{"formula": "tungsten monophosphide", "sg": "P6_3/mmc, hexagonal", "xc": "r2SCAN meta-GGA", "net magnetization [μB per atom]": 0.00}
{"formula": "Si2B3O6N", "sg": "R32, rhombohedral", "xc": "r2SCAN meta-GGA", "net magnetization [μB per atom]": 0.00}
{"formula": "V2Mo2O11", "sg": "R-3m, rhombohedral", "xc": "r2SCAN+rVV10", "shear modulus [GPa]": 32, "Young modulus [GPa]": 82}
{"formula": "LaAlN2", "sg": "I-42d, tetragonal", "xc": "r2SCAN meta-GGA", "mass per unit volume [g/cm3]": 5.71, "cohesive energy per atom [eV atom⁻¹]": 5.70}
{"formula": "Ga13O2N11", "sg": "I-4m2, tetragonal", "xc": "GGA-PBEsol", "E_form [eV atom⁻¹]": -0.63}
{"formula": "ZnAl2GeN4", "sg": "Pmn21", "case": "temperature: 300, grain: 20, mass of: Al, mass: 69.7", "xc": "Boltzmann equation in r2SCAN, with Al's mass set to 69.7", "average lattice thermal conductivity at 300 K (BTE, r2SCAN) with the atomic mass of one element changed [W m-1 K-1]": 93.35, "largest eigenvalue of κ_lat (r2SCAN, phonon BTE, T = 300 K, one element's mass altered) [W m-1 K-1]": 100.00, "r2SCAN BTE phonon thermal conductivity κph in the direction of poorest heat conduction at 300 K, with one element assigned a different mass [W m-1 K-1]": 89.39, "r2SCAN-BTE phonon thermal conductivity anisotropy factor (highest/lowest direction) at 300 K after changing the atomic mass of one element": 1.12, "isotopically pure average lattice thermal conductivity at 300 K (r2SCAN, BTE, one element's mass changed) [W m-1 K-1]": 100.17, "mean fractional linewidth ⟨Γ/ω⟩ at T = 300 K from the phonon BTE (r2SCAN, one element assigned a different mass) [%]": 0.44}
{"formula": "Zr2CO", "sg": "C2/c, monoclinic", "xc": "r2SCAN meta-GGA", "mass per unit volume [g/cm3]": 6.92, "energy above the convex hull of competing phases [meV atom⁻¹]": 45, "cohesive energy per atom [eV atom⁻¹]": 7.40, "total DOS at the Fermi energy [per eV per atom]": 0.30}
{"formula": "germanium(II) telluride", "sg": "R-3m, rhombohedral", "xc": "r2SCANh", "calculated Eg^dir [eV]": 0.74, "mass per unit volume [g/cm3]": 5.42, "expt.": "GeTe (rhombohedral, R3m): density 6.19 g/cm³"}
{"formula": "iridium ditelluride", "sg": "Pnma, orthorhombic", "xc": "r2SCAN, for the best-conducting or the mean polarisation", "remark": "above a zero of ε1 at 0.58 eV that is too damped to count", "lowest plasmon energy ħω_p (highest-conductivity or averaged polarization) [eV]": 20.05}
{"formula": "In2SiTe", "sg": "I-42d, tetragonal", "xc": "r2SCAN+rVV10", "mass per unit volume [g/cm3]": 5.08, "energy above the convex hull of competing phases [meV atom⁻¹]": 81, "cohesive energy per atom [eV atom⁻¹]": 3.29}
{"formula": "Al4SnTe4", "sg": "Pa-3, cubic", "xc": "HSEsol", "net magnetization [μB per atom]": 0.00}
{"formula": "PdAu2Be3", "sg": "P-3m1, trigonal", "xc": "r2SCAN meta-GGA", "net magnetization [μB per atom]": 0.00}
{"formula": "YTe3", "sg": "Cmcm", "xc": "r2SCAN+rVV10", "shear modulus [GPa]": 25, "Young modulus [GPa]": 63}
{"formula": "AgCu3O2", "sg": "Ibam, orthorhombic", "xc": "r2SCAN+U", "mass per unit volume [g/cm3]": 6.50, "energy above the convex hull of competing phases [meV atom⁻¹]": 72}
{"formula": "ordered Ge0.5Si0.5O2", "sg": "Cmmm, orthorhombic", "case": "temperature: 300", "xc": "HSE06 hybrid DFT", "κL along the highest-κL direction (BTE, HSE06, 300 K) [W m-1 K-1]": 70.44, "isotopically pure mean κL at 300 K (HSE06, BTE) [W m-1 K-1]": 57.03, "HSE06-BTE ratio of four-phonon to total scattering for heat-conducting modes at T = 300 K [%]": 2.4, "HSE06 BTE mean free path Λ50 at 50% thermal conductivity accumulation at 300 K [nm]": 67.8, "BTE-calculated a-axis lattice thermal conductivity κL at T = 300 K at the HSE06 level [W m-1 K-1]": 42.84, "lattice thermal conductivity κb at 300 K from HSE06 BTE calculations [W m-1 K-1]": 50.39}
{"formula": "PdAsSe", "sg": "Pbcn, orthorhombic", "xc": "r2SCAN+rVV10", "atomic volume [A^3/atom]": 21.2, "expt.": "PdAsSe (P213): volume 18.87 Å³/atom (diffraction)"}
{"formula": "Sn3S4", "sg": "C2/m, monoclinic", "xc": "perturbation theory (r2SCAN)", "ε∞ (AMSET input)": 13.1}
{"formula": "Ni8BeGe3", "sg": "Pm, monoclinic", "xc": "r2SCAN meta-GGA", "mass per unit volume [g/cm3]": 8.77, "energy above the convex hull of competing phases [meV atom⁻¹]": 23, "cohesive energy per atom [eV atom⁻¹]": 4.64, "total DOS at the Fermi energy [per eV per atom]": 0.33}
{"formula": "NiRhTeO6", "sg": "P42nm", "xc": "r2SCAN+U", "remark": "without scattering by spins", "lattice thermal conductivity along the a axis at 300 K from the Boltzmann transport equation with r2SCAN+U [W m-1 K-1]": 25.46, "lattice thermal conductivity along the b axis at 300 K (BTE, r2SCAN+U) [W m-1 K-1]": 25.46, "lattice thermal conductivity along the c axis at 300 K (BTE, r2SCAN+U) [W m-1 K-1]": 35.05, "largest eigenvalue of κ_lat (r2SCAN+U, phonon BTE, T = 300 K) [W m-1 K-1]": 35.05, "average lattice thermal conductivity of the isotopically pure crystal at 300 K (BTE, r2SCAN+U) [W m-1 K-1]": 29.44}
{"formula": "yttrium monoantimonide", "sg": "Cmcm, orthorhombic", "xc": "GGA-PBEsol", "atomic volume [A^3/atom]": 27.2, "expt.": "YSb (Fm-3m): volume 29.28 Å³/atom (diffraction)"}
{"formula": "BaMg2N2", "sg": "P-3m1, trigonal", "xc": "HSE06 hybrid DFT", "E_form [eV atom⁻¹]": -0.59}
{"formula": "PdCuBe4", "sg": "F-43m, cubic", "xc": "r2SCAN meta-GGA", "shear modulus [GPa]": 107, "Young modulus [GPa]": 262}
{"formula": "MgFeAlO4", "sg": "Imma, orthorhombic", "case": "double counting: following, kelvin: 600", "xc": "r2SCAN+DMFT at 600 K", "magnetic-ion character at the poorer band edge in DMFT, set to 0 if gapless or if a wide band determines the gap [%]": 44}
{"formula": "LaMoO4", "sg": "C2/c, monoclinic", "xc": "r2SCAN+U with independent particles and r2SCAN+U's gap", "independent-particle electronic dielectric constant": 5.22, "absorption coefficient at 589 nm [per μm]": 0.15, "photovoltaic efficiency limit for an absorber thickness of 30 nm [%]": 1.2}